Simulation summary

| formula | symmetry | lab value | method | remark | highest Γ-point phonon frequency [cm-1] |
|---|---|---|---|---|---|
| BaMn2O4 | P21/m | - | r²SCAN+U | without LO-TO splitting | 635 |
| magnesium molybdenum oxide (Mg₃MoO₆) | R3 | - | r²SCAN | without LO-TO splitting | 791 |
| Fe₃(P₂O₇)₂ | P2₁/c | - | r²SCAN+U | without LO-TO splitting | 1245 |
| cubic double perovskite barium zinc tungstate | - | highest zone-centre phonon = 822 cm⁻¹ (powder, Raman) | r²SCANh | without LO-TO splitting | 831 |
| sodium copper oxide (Na₃CuO₂) | Ibam | - | r²SCAN | without LO-TO splitting | 534 |
| Li₅NCl₂ | R3̄m | - | r²SCAN | without LO-TO splitting | 666 |
| calcium holmium vanadium oxide (CaHoV₂O₆) | Pc | - | r²SCAN+U | without LO-TO splitting | 661 |
| erbium gallium sulfide (Er₃GaS₆) | Cmc2₁ | - | r²SCAN+rVV10 | without LO-TO splitting | 382 |
| beta-tantalum oxide nitride | P2₁/c | highest zone-centre phonon = 835 cm⁻¹ (powder, Raman at ambient conditions) | HSE06 | without LO-TO splitting | 857 |
| erbium vanadate (ErVO₄) | I4₁/amd | highest zone-centre phonon = 890 cm⁻¹ (Raman) | HSE06 | without LO-TO splitting | 946 |
| barium magnesium fluoride (Ba₂Mg₃F₁₀) | C2/m | - | r²SCAN | without LO-TO splitting | 537 |
| barium zinc divanadate (BaZnV₂O₇) | P2₁/c | - | r²SCAN+U | without LO-TO splitting | 983 |
| iron tungsten oxide (Fe₂WO₆) | Pbcn | - | r²SCAN+U | without LO-TO splitting | 881 |
| bismuth scandium oxide (BiScO₃) | R3c | - | r²SCAN | without LO-TO splitting | 668 |
| SrMnSeO₆ | P312 | - | r²SCAN+U | without LO-TO splitting | 714 |
| scheelite-type barium tungsten oxide | I4₁/a | highest zone-centre phonon = 925 cm⁻¹ (spontaneous Raman) | HSE06 | without LO-TO splitting | 960 |
| BaMo₂O₃(PO₄)(P₂O₇) | Cc | - | r²SCAN+U | without LO-TO splitting | 1204 |
| yttrium molybdenum oxide (Y₂MoO₆) | C2/c | - | HSE06 | without LO-TO splitting | 902 |
| magnesium indium gallium oxide (MgInGaO₄) | P4₁22 | - | r²SCANh | without LO-TO splitting | 707 |
| Cu2InBSe4 | I-4 | - | r²SCAN | without LO-TO splitting | 519 |
| indium aluminum telluride (InAlTe₃) | Cc | - | HSEsol | without LO-TO splitting | 356 |
| magnesium ditantalate (MgTa₂O₆) | Pbcn | - | HSE06 | without LO-TO splitting | 925 |
| β-dialuminium titanium pentaoxide | - | - | HSE06 | without LO-TO splitting | 907 |
| lithium copper oxide (LiCuO) | I4/mmm | - | r²SCAN | without LO-TO splitting | 625 |
| strontium tantalum oxide (SrTa₆O₁₆) | Amm2 | - | r²SCANh | without LO-TO splitting | 913 |
| Sc2S3 | Fddd | - | r²SCAN | without LO-TO splitting | 376 |
| magnesium mercury fluoride (Mg₂HgF₆) | P3̄1m | - | r²SCAN | without LO-TO splitting | 473 |
| Sr3Mo2O9 | C2/c | - | HSE06 | without LO-TO splitting | 898 |
| lithium niobium oxide (LiNb₁₃O₃₃) | C2/m | - | r²SCANh | without LO-TO splitting | 1033 |
| double perovskite strontium aluminum tantalate | - | - | r²SCAN | without LO-TO splitting | 868 |
| Fe7Ti5O18 | P1 | - | r²SCAN+U+rVV10 | without LO-TO splitting | 710 |
| ScNb2O6 | P21/c | - | PBEsol+U | without LO-TO splitting | 757 |